First-principles data

3R-MoSe2 by PBE0 => calculated min. direct gap 2.557 eV [expt.: MoSe2 (2H, P63/mmc): smallest direct gap = 1.6 eV]
KNa4I5 (R-3m) by DD-r2SCANH+SOC => calculated min. direct gap 5.809 eV
Sn3Ca2O8 (#12), under uniaxial strain of -2% in the [010] direction by r2SCAN+D3(BJ) => calculated min. direct gap 3.664 eV
GaAl2N3 (P4/nmm) by DD-RSH-CAM => calculated min. direct gap 4.474 eV [expt.: GaAl2N3 (alloy, P63mc): band gap = 4.87 eV (film, optical transmittance and reflectance)]
wurtzite-stannite Cu2MgSiS4, +1.5% (001) biaxial strain, out-of-plane dimension fixed by HSE06 => calculated min. direct gap 2.968 eV [expt.: unstrained Cu2MgSiS4 (orthorhombic, Pmn21): band gap = 3.2 eV]
PtZrGe (#216) by DD-r2SCANH => calculated min. direct gap 2.427 eV
Ca2SrF6 (#162) by B3LYP+SOC => calculated min. direct gap 9.051 eV
skutterudite CoSb3, external pressure of 1 GPa by DD-RSH-CAM => calculated min. direct gap 1.089 eV [expt.: CoSb3 (skutterudite, Im-3) at ambient pressure: band gap = 0.23 eV]
TiSiC2 (R3m), at 3 GPa by HSE06 => calculated min. direct gap 2.220 eV
AuScTe2 (#166) by LAK => calculated min. direct gap 1.147 eV
Al4InSbAs4 (#160), biaxially strained by +1% in the (11-20) plane by r2SCAN => calculated min. direct gap 0.885 eV
In4ZnP4Se (#160) by r2SCAN => calculated min. direct gap 0.976 eV
PbCdSeTe (#156), external pressure of 3 GPa by r2SCAN+D3(BJ) (remark: doubtful: the gap is so narrow that the bands may be crossed or inverted) => calculated min. direct gap 0.251 eV
In2Ga4As3Sb3 (P3m1) by r2SCANh => calculated min. direct gap 0.379 eV
Al4BNP4 (#160) by r2SCAN+SOC => calculated min. direct gap 0.899 eV
ZnMgS2 (#160) by DSH => calculated min. direct gap 4.387 eV
AlGa4In2P7 (#44) by BEEF-vdW => calculated min. direct gap 1.444 eV
PbTlTeBr (#160), using the TlPbTeCl cell parameters by HSE06 => calculated min. direct gap 1.249 eV
HfZn2O4 (#12) by HSE06 => calculated min. direct gap 4.546 eV
TlLa2RbSe4 (#187) by LDA => calculated min. direct gap 2.268 eV
NH4At (#44), +2% (001) biaxial strain, out-of-plane dimension fixed by HSE06 => calculated min. direct gap 3.838 eV
SnAlCuSe4 (#82), biaxially strained by -2% in the (001) plane by LAK => calculated min. direct gap 1.131 eV
rutile GeO2 (#136), under uniaxial strain of +2% in the [110] direction by r2SCAN+D3(BJ) => calculated min. direct gap 2.485 eV [expt.: unstrained GeO2 (rutile, P42/mnm): band gap = 4.68 eV (10 K, optical absorption)]
SnGe3S2Se2 (#160) by HSE06 => calculated min. direct gap 0.649 eV